{"compound": "IrSiSe", "space_group": "P21/c", "method": "r2SCAN", "bulk modulus [GPa]": 157}
{"compound": "CuSiB₆", "space_group": "#64", "method": "r2SCAN", "volume [Å³/atom]": 8.9}
{"compound": "LiSrGaN2", "space_group": "P21/c", "method": "r²SCAN+U ΔSCF, scaled to measurement", "estimated energy of Ce³⁺'s lowest 4f-5d absorption [eV]": 2.11}
{"compound": "Al₁₄P₈Te₉", "space_group": "#4", "method": "HSE06", "calculated band gap [eV]": 1.89}
{"compound": "Rb₄Li₃CuSe₂S₂", "space_group": "#115", "method": "rev-vdW-DF2", "net magnetic moment [μB/atom]": 0.00}
{"compound": "(001)-oriented magnesium monosulfide surface", "space_group": "#62", "method": "r2SCAN", "ionization energy [eV]": 5.96}
{"compound": "Sr₆Bi₂Se₃", "space_group": "#12", "method": "r2SCAN", "bulk modulus [GPa]": 28}
{"compound": "Sr₂ThIr₈PbGe₆Si₂", "space_group": "#99", "method": "r2SCAN", "net magnetic moment [μB/atom]": 0.00}
{"compound": "CuTaO₃", "space_group": "#12", "method": "r2SCAN", "density [g/cm³]": 6.69, "energy above competing phases [meV/atom]": 47, "cohesive energy [eV/atom]": 6.35}
{"compound": "SrSc₃S₄", "space_group": "#166", "method": "r2SCAN", "surface energy of the lowest termination of the easiest face [J/m²]": 0.54, "work function of the lowest termination of the easiest face [eV]": 2.23}
{"compound": "Mg₂AlO₂(BO₃)", "space_group": "#55", "method": "r²SCAN+rVV10", "volume [Å³/atom]": 8.8}
{"compound": "CaCdHf2O6", "space_group": "P21/m", "method": "r2SCAN", "bulk modulus [GPa]": 179}
{"compound": "Nb₄Pb₂C₃", "space_group": "#164", "method": "r2SCAN", "net magnetic moment [μB/atom]": 0.00}
{"compound": "PbTi₇Sn₈F₄₈", "space_group": "#225", "method": "r2SCAN", "net magnetic moment [μB/atom]": 0.00}
{"compound": "phenakite (beryllium orthosilicate)", "method": "HSE06", "calculated least direct gap [eV]": 7.94, "experimental value": "band gap 8.5 eV (single crystal, 300 K, estimate from VUV reflection and luminescence excitation spectra)"}
{"compound": "EuZnIn₁₂Se₇S₇", "space_group": "#1", "method": "r²SCAN+rVV10", "density [g/cm³]": 4.98, "energy above competing phases [meV/atom]": 160, "cohesive energy [eV/atom]": 3.39}